{"compound": "orthorhombic BiBrLu2O4", "space_group": "Amm2", "method": "r2SCANh", "calculated energy band gap [eV]": 3.07}
{"compound": "rhombohedral Ag9Al8Ba2", "space_group": "R-3m", "method": "r²SCAN", "average volume per atom [Å3/atom]": 19.6}
{"compound": "trigonal O3S3TiZr2", "space_group": "P31m", "method": "HSE", "calculated direct gap E_g^dir [eV]": 2.25}
{"compound": "tetragonal CaGa2Ir4", "space_group": "P42/mnm", "method": "r²SCAN", "formation enthalpy [eV/atom]": -0.44}
{"compound": "monoclinic PtSe7Ta2", "space_group": "C2/m", "method": "r²SCAN", "average volume per atom [Å3/atom]": 23.7}
{"compound": "rhombohedral LiN2Ta", "space_group": "R-3m", "method": "HSEsol", "calculated energy band gap [eV]": 2.10}
{"compound": "cubic La3MgO", "space_group": "Pm-3m", "method": "r²SCAN", "formation enthalpy [eV/atom]": -1.31}
{"compound": "cubic Ag2GdMg", "space_group": "Fm-3m", "method": "GGA-PBE", "maximum atomic magnetic moment μ_max [μB]": 7.02, "magnetisation μ_0M [T]": 0.00, "absolute DOS spin polarization at E_F [%]": 0.0, "lowest energy among non-FM spin configurations, referenced to FM [meV per magnetic atom]": -2}
{"compound": "orthorhombic GeNiSr", "space_group": "Pnma", "method": "r²SCAN", "net spin moment [Bohr magnetons per atom]": 0.00}
{"compound": "rhombohedral lead hafnium oxide", "space_group": "R3c", "method": "DD-RSH-CAM with spin-orbit coupling", "calculated energy band gap [eV]": 4.23, "measured": "PbHfO3 (perovskite, Pbam): band gap = 3.4 eV (optical measurement)"}
{"compound": "LaYbAl4", "space_group": "F-43m", "method": "r²SCAN", "net spin moment [Bohr magnetons per atom]": 0.00}
{"compound": "double perovskite Ba2MnMoO6", "method": "r2SCAN+U+rVV10", "average volume per atom [Å3/atom]": 13.6, "measured": "volume = 13.62 Å³/atom (diffraction)"}
{"compound": "MgFeMo2O8", "space_group": "C2/m", "method": "r2SCAN+U", "mass density [g/cm³]": 4.07, "E_compound − E_competing phases [meV per atom]": 7}
{"compound": "KTiTe2", "space_group": "P-6m2", "method": "r²SCAN", "calculated direct gap E_g^dir [eV]": 0.22}
{"compound": "orthorhombic AsOsSb", "space_group": "Pmn21", "method": "r²SCAN", "net spin moment [Bohr magnetons per atom]": 0.00}
{"compound": "monoclinic NdO3Sm", "space_group": "Cm", "method": "r²SCAN", "remark": "4f levels left out", "calculated energy band gap [eV]": 4.14}